Simulation summary

crystal  space group  system  theory  remark  result  measured
Pb$_2$CdTeO$_6$  C2/c  evaluated at temperature T = 300 K  r2SCAN  -  κ$_L$ 1.2 W/m-K; lattice thermal conductivity κ$_l$ in the absence of isotopic disorder 1.2 W/m-K; lattice thermal conductivity at a grain size of 100 nm 1.1 W/m-K; thermal diffusivity α (lattice only) 0.51 mm²/s; constant-volume heat capacity 2.42 MJ/(m³ K); heat-capacity-weighted relative anharmonic linewidth (% of phonon frequency) 5.8  -
Sr$_2$Zr$_7$O$_{16}$  R$\bar{3}$  -  r2SCAN  -  phonon free energy F$_{ph}$(50 K) 65 meV per atom; phonon free energy F$_{ph}$(100 K) 64 meV per atom; phonon free energy F$_{ph}$(200 K) 56 meV per atom; phonon free energy F$_{ph}$(298 K) 40 meV per atom; phonon free energy F$_{ph}$(600 K) -44 meV per atom; phonon free energy F$_{ph}$(1000 K) -211 meV per atom  -
C$_6$H$_6$Cl$_2$FeN$_2$S$_2$  C2/c  -  r2SCAN+rVV10  has imaginary modes; without LO-TO splitting  ω$_{max}$(Γ) 3240 1/cm  -
Li$_2$Ag$_2$TiS$_4$  I$\bar{4}$2m  -  r2SCAN  -  phonon free energy F$_{ph}$(50 K) 39 meV per atom; phonon free energy F$_{ph}$(100 K) 35 meV per atom; phonon free energy F$_{ph}$(200 K) 17 meV per atom; phonon free energy F$_{ph}$(298 K) -10 meV per atom; phonon free energy F$_{ph}$(600 K) -136 meV per atom; phonon free energy F$_{ph}$(1000 K) -361 meV per atom  -
Na$_2$SrMg(PO$_4$)$_2$  C2/c  valence-band holes  r2SCAN with spin–orbit coupling  The holes are so heavy that they may hop rather than move in bands, which the calculation assumes  Seebeck coefficient S at T = 300 K and doping concentration 1e+18 cm⁻³ 755 μV K⁻¹; Seebeck coefficient S at T = 300 K and doping concentration 1e+19 cm⁻³ 556 μV K⁻¹; Seebeck coefficient S at T = 300 K and doping concentration 1e+20 cm⁻³ 358 μV K⁻¹; Seebeck coefficient S at T = 300 K and doping concentration 1e+21 cm⁻³ 168 μV K⁻¹  -
Ag$_2$GeTeO$_6$  P$\bar{3}$1c  evaluated at temperature T = 300 K  r2SCAN  -  median speed of the phonons responsible for heat conduction along the hardest heat-flow direction 2.6 km s⁻¹; median phonon scattering time for heat-carrying modes in the direction of poorest heat conduction 4.2 ps  -
Rb$_2$Pb$_3$I$_8$  C2/m  -  r2SCAN+rVV10  -  specific isochoric heat capacity c$_v$ at T = 298 K 0.178 kJ/(kg K)  -
famatinite (Cu$_3$SbS$_4$)  -  evaluated at temperature T = 300 K  r2SCAN  -  κ$_L$,a 7.1 W/m-K; κ$_L$,b 7.1 W/m-K; κ$_{lat}$ (c axis) 6.1 W/m-K  thermal conductivity 3.96 W/(m K) (polycrystal, 300 K), thermal conductivity 2.7 W/(m K) (famatinite, 300 K)
Li$_4$Sr$_3$Sb$_4$  Immm  -  r2SCAN with spin–orbit coupling  The undoped crystal's own electrons and holes change the coefficient by 10 μV/K or more up to 10²⁰ per cm³ at 300 K, up to 10²¹ at 600 K and up to 10²¹ at 900 K, and the second set's often at heavier doping and lower temperature too. Those values, of which some even have their sign reversed, hang on the overlap, and on giving electrons and holes the same relaxation time. r2SCAN can close a real gap. HSE06 gives these bands no gap  S$_{undoped}$(300 K) with DOS scattering -33 μV K⁻¹; S$_{undoped}$(600 K) with DOS scattering -55 μV K⁻¹; S$_{undoped}$(900 K) with DOS scattering -66 μV K⁻¹  -
Al$_2$GeO  I$\bar{4}$2d  -  r2SCAN  has imaginary modes  wavenumber of the most imaginary phonon mode -55 1/cm  -
FeInAlF6  C2  -  r2SCAN+U  has imaginary modes  wavenumber of the most imaginary phonon mode -41 1/cm; maximum phonon wavenumber 638 1/cm; highest zone-centre LO frequency 638 1/cm  -
rhombohedral BiFeO$_3$  R3c  -  r2SCAN+U  -  specific heat c at T = 300 K 0.331 kJ/(kg K)  -
YInSe$_2$  R$\bar{3}$m  valence-band holes  HSE06 with spin–orbit coupling  -  Seebeck coefficient S at T = 900 K and doping concentration 1e+18 cm⁻³ 455 μV K⁻¹; Seebeck coefficient S at T = 900 K and doping concentration 1e+19 cm⁻³ 265 μV K⁻¹; Seebeck coefficient S at T = 900 K and doping concentration 1e+20 cm⁻³ 105 μV K⁻¹  -
RbBS$_2$  R$\bar{3}$c  -  r2SCAN+rVV10  -  computed minimum direct energy gap 3.10 eV  -
Ba$_3$SrMg$_4$F$_{16}$  Cm  -  r2SCAN  signs depend on the cell's orientation  second-order nonlinear coefficient d$_{12}$ -0.07 pm/V; second-order nonlinear coefficient d$_{33}$ -0.03 pm/V; second-order nonlinear coefficient d$_{11}$ 0.02 pm/V; second-order nonlinear coefficient d$_{32}$ 0.02 pm/V; second-order nonlinear coefficient d$_{13}$ 0.01 pm/V; second-order nonlinear coefficient d$_{31}$ 0.01 pm/V  -
BaV$_4$O$_8$  C2/m  -  r2SCAN+U  has imaginary modes  wavenumber of the most imaginary phonon mode -213 1/cm; maximum phonon wavenumber 688 1/cm; highest zone-centre LO frequency 685 1/cm  -